Within DFT-PBE, Zn4SO3 in P-43m is found to have an average volume per atom of 14 Å^3/atom.
The (100) surface of NbAs in I41md (5.2 Å film) was studied in DFT (LDA) (remark: doubtful: it includes the strain energy of another functional's geometry), where its surface formation energy equals 2.7 J/m^2.
A (010)-oriented surface of Al4InAs4Sb in Imm2 (4.1 Å film) was studied in DFT-PBE (remark: doubtful: it includes the strain energy of another functional's geometry), where its surface formation energy equals 0.5 J/m^2.
The (0001) surface of hcp Mg in P63/mmc (12.8 Å film) was studied in DFT-PBEsol (remark: doubtful: the k-mesh, or the interpolation on it, may be too coarse), where its electronic DOS in a window of about ±0.2 eV centered on the Fermi energy equals 0.480 states/eV per atom.
Within HSE06@PBE, an ultrathin sheet of rhombohedral bismuth(III) telluride in R-3m (2 layers) is found to have a computed band gap E_g of 1.0 eV. As measured, Bi2Te3 (R-3m) has a band gap of 0.5 eV (film, 1 layer, In situ ARPES).
An ultrathin sheet of Bi4S3Te3 in Cm (1 layer) was studied in PET-MAD-S 1.6+D3(BJ) (machine-learned potential), where its ΔH_f equals -0.3 eV/atom.
Within mBJ, Al4Sc4InYN10 in P-1 is found to have a m_e* of 0.56 m0.
Within DFT-PBE, a (110)-oriented surface of TiSnSe4 (titanium tin selenide) in Imma (5.2 Å film) is found to have a CBM depth below vacuum of 5.1 eV.
TaReSi4 (tantalum rhenium silicide) in C2/m was studied in PET-MAD-S 1.6 (machine-learned potential), where its bulk modulus K equals 177 GPa.
A (11-20)-oriented surface of Zn2SSe in R3m (7.9 Å film) was studied in optB88-vdW, where its ionisation energy equals 6.1 eV.
Within DFT-PBEsol, neutral antisite lead on the selenium sublattice in Pb2SeTe in P-1 (32-atom cell) is found to have a mean outward relaxation of the nearest neighbours around the defect of 0.066 Å and a greatest distance moved by any host atom of 0.149 Å.
Within MACE-MPA-0 (machine-learned potential), the neutral indium vacancy (site 4 of 4) in In4PAs3 in R3m (32-atom cell, from the pure elements) is found to have a formation enthalpy of 2.0 eV.
A (110)-oriented surface of CaSrPBr in P4/mmm (6.1 Å film) was studied in DFT-HSE06, where its computed lowest direct bandgap equals 1.734 eV.
The (110) surface of chalcopyrite BeSiN2 in I-42d (10.1 Å film) was studied in SevenNet-0 (machine-learned potential), where its surface formation energy equals 2.2 J/m^2.
Within SCAN, SnPtS4 in Imma is found to have a harmonic average of the effective mass of holes over crystal directions of 0.634 m0.
Within PBE+D3(BJ), the (100) surface of Si2CGe in Pmn21 (9.9 Å film) is found to have a computed lowest direct bandgap of 0.559 eV.
The (111) surface of diamond-cubic Ge in Fd-3m (9.9 Å film, hydrogen-capped) was studied in DFT-PBEsol, where its ionisation energy equals 4.5 eV.
Within DFT-HSE06, InGaAs2 (indium gallium arsenide) in P3m1 is found to have a computed largest eigenvalue gap in the neighborhood of the Fermi level of 0.563 eV and a computed HOMO-LUMO gap of 0.563 eV. When Ga0.5In0.5As (alloy, F-43m) is measured, the band gap is 0.75 eV.
Within DFT-PBEsol, hafnium replacing niobium (4-fold site) in intermetallic Nb3Ga2 in P4/mbm (1 in 18) is found to have an electronic DOS in a window of about ±0.4 eV centered on the Fermi energy of 0.448 states/eV per atom.
β-gallium(III) oxide in C2/m was studied in DFT-PBEsol, where its ΔH_f equals -1.9 eV/atom. Experiment gives Ga2O3 (C2/m) a formation enthalpy of -1089 kJ/mol (298 K, Kubaschewski thermochemical tables).
Carbon replacing nitrogen in willemite-II silicon nitride (12.5% C) was studied in PBE0, where its computed largest eigenvalue gap in the neighborhood of the Fermi level equals 2.731 eV and its computed HOMO-LUMO gap equals 0.000 eV. As measured, undoped Si3N4 (amorphous) has a band gap of 5.0 eV (approximate value).
Within DFT-PBEsol, a neutral native mercury interstitial in CdHgZn2Se4 (cadmium mercury zinc selenide) in P3m1 (32-atom cell) is found to have a greatest distance moved by any host atom of 0.504 Å.
Bi3SbS2Te4 in Cm was studied in optB88-vdW, where its average volume per atom equals 33 Å^3/atom.
Within DFT (LDA), a (100)-oriented surface of HfTi5N6 (hafnium titanium nitride) in C2/m (13.5 Å film) is found to have a ⟨d_NN⟩ of 2.049 Å, a slab thickness d between the centres of the outermost atoms of 12.02 Å and a shortest interatomic distance of 1.973 Å.